DFT results

| Compound | Symmetry | System | experiment | Functional | Result |
|---|---|---|---|---|---|
| TiNbPd4Al2 | P-6m2 | 1 + 1 superlattice | - | LDA | mean density of states in a window of roughly ±0.4 eV centred on EF 0.622 states/eV per atom |
| ZrTiSSe3 | Cm | - | - | rVV10 | mean density of states in a window of roughly ±0.4 eV centred on EF 0.257 states/eV per atom |
| AlB2-type NbB2 | - | - | Young's modulus 539 GPa (powder) | HSE | mean density of states in a window of roughly ±0.4 eV centred on EF 0.288 states/eV per atom; G_VRH 222.3 GPa; Young's modulus (Voigt–Reuss–Hill average) 538.3 GPa; elastic stiffness constant C11 638.6 GPa; elastic stiffness constant C12 125.3 GPa; elastic stiffness constant C13 197.5 GPa |
| Al3ZrHf | Cc | 2 + 2 superlattice | - | AM05 | mean density of states in a window of roughly ±0.4 eV centred on EF 0.557 states/eV per atom |